W2VS5Te (P3m1)
functional: r2SCAN+D3(BJ)
average DOS within approximately ±0.2 eV of the Fermi level: 0.168 states/eV per atom
spin polarization near E_F: -61.74 %
isotropic shear modulus μ (Hill approximation): 37.20 GPa
aggregate Young's modulus Y (VRH): 90.68 GPa
elastic stiffness c11: 209.6 GPa
elastic stiffness c12: 43.34 GPa

Mg2Y2Rh4SnSi3 (P-1), P-1 chemical order, 42% hetero-pairs
functional: MACE-MPA-0 (machine-learned potential)
transverse elastic wave velocity in the polycrystal: 2.887 km s⁻¹
Debye temperature (elastic): 366.7 K

Sc4RhLi2Ga (R-3m)
functional: MACE-MPA-0 (machine-learned potential)
remark: without LO-TO splitting
top zone-centre optical mode: 323 cm⁻¹

K2TeCl4I2 (I4/mmm)
functional: LDA
volume per atom: 30.2 Å³ per atom

cubic perovskite LiBaH3
functional: PBEsol
formation energy from the elements: -0.57 eV per atom

K3NbO2SeS (Cm)
functional: HSE06
lattice parameter along the a axis: 9.354 Å
unit cell dimension b: 9.497 Å
lattice parameter c: 6.932 Å
ρ_calc: 2.518 g/cm3
mean nearest-neighbour distance: 2.310 Å

Ta2Pb (I4/mmm)
functional: AM05
volume per atom: 19.4 Å³ per atom

Ba2AlGaSn2H2 (P3m1), +2.25% uniaxial strain along [0001], other dimensions held
functional: r2SCAN
mean nearest-neighbour distance: 2.221 Å
shortest Sn–X distance (X in the first shell): 2.711 Å
longest Sn–X distance (X = first-shell neighbor): 2.730 Å

OsTlBr6 (R-3m), uniaxial strain ∥ [11-20]: -1.5%
functional: PBEsol
largest local spin magnetic moment μ_spin: 1.601 Bohr magnetons
strain energy per atom: 0.065 meV per atom
uniaxial tensile stress (negative in compression): -0.047 GPa

Pd2Au2Sn (P3m1)
functional: r2SCAN
formation energy from the elements: -0.21 eV per atom

Zr2PtS6 (P-3m1)
functional: rev-vdW-DF2
effective mass of electrons: 0.57 m_0

α2-Ti3Al, (10-10)-plane biaxial strain: +2.4%
functional: LDA
computed bandgap: 0.00 eV
lab value: unstrained Ti3Al (P63/mmc): band gap = 0 eV (metallic, no gap)

FeIr4In3 (P4/mmm), +1.2% biaxial strain in the (001) plane
functional: LDA
total magnetic moment per atom: 0.51 μ_B/atom

CaCdC2O6 (R-3)
functional: MACE-MPA-0 (machine-learned potential)
volume per atom: 12.4 Å³ per atom

Sn5SSe5Te4 (P3m1), (0001)-plane biaxial strain: -2%
functional: rev-vdW-DF2
average DOS within approximately ±0.4 eV of the Fermi level: 0.403 states/eV per atom
strain energy per atom: 5.911 meV per atom
mean biaxial stress (tension positive): -1.649 GPa

LaIrSbO6 (P312)
functional: vdW-DF-C09
average DOS within approximately ±0.2 eV of the Fermi level: 0.619 states/eV per atom
spin polarization near E_F: -59.05 %
largest local spin magnetic moment μ_spin: 0.514 Bohr magnetons

InGaSc5Sb7 (R3m)
functional: PET-OMat-S (machine-learned potential)
formation energy from the elements: -0.32 eV per atom

NiAlAsSe (R3m)
functional: PET-OMat-S (machine-learned potential)
formation energy from the elements: -0.29 eV per atom

D0a Cu3Ti
functional: r2SCAN+SOC
remark: doubtful: it includes the strain energy of another functional's geometry
formation energy from the elements: -0.10 eV per atom

Ba6Cr3O14 (P3)
functional: r2SCAN
average DOS within approximately ±0.4 eV of the Fermi level: 0.326 states/eV per atom
spin polarization near E_F: 98.96 %
largest local spin magnetic moment μ_spin: 1.246 Bohr magnetons

PtRuCu2Al6 (P3m1)
functional: vdW-DF-cx
average DOS within approximately ±0.2 eV of the Fermi level: 0.258 states/eV per atom

AlSiO3 (P-31m), +2% strain along the [1-100] axis, no transverse cell relaxation
functional: TASK
hole conductivity effective mass (directional harmonic mean): 0.882 m_0

SrCaSnO4 (Cmcm)
functional: PBEsol
volume per atom: 14.3 Å³ per atom

PbGe3Te4 (R3m)
functional: r2SCAN
volume per atom: 30.9 Å³ per atom

Ag (Im-3m)
functional: SCAN
volume per atom: 17.3 Å³ per atom
lab value: Ag (Fm-3m): volume = 17.05 Å³/atom (293 K, diffraction)

Mn2Co3NiAu2N (Fmm2), -2.25% equibiaxial strain in (001), other strain components zero
functional: PBEsol
average DOS within approximately ±0.2 eV of the Fermi level: 0.714 states/eV per atom
spin polarization near E_F: -21.16 %
largest local spin magnetic moment μ_spin: 2.570 Bohr magnetons
strain energy per atom: 18.34 meV per atom
mean biaxial stress (tension positive): -11.97 GPa

AgCuAl2S4 (I-42m), (001)-plane biaxial strain: +1.5%
functional: HSE06
ε_⊥ (normal to the (001) plane): -1.833 %

CoNiIn2 (P3m1)
functional: PBEsol
formation energy from the elements: 0.37 eV per atom

C2H6Mg (P21/c)
functional: CAM-B3LYP
computed bandgap: 8.02 eV

LiGaSTe (Cc)
functional: WC
effective mass of electrons: 0.26 m_0

C10H4Br4N2 (Cc)
functional: HISS
computed bandgap: 4.59 eV

SnGe3C6 (R3m)
functional: r2SCAN
volume per atom: 11.9 Å³ per atom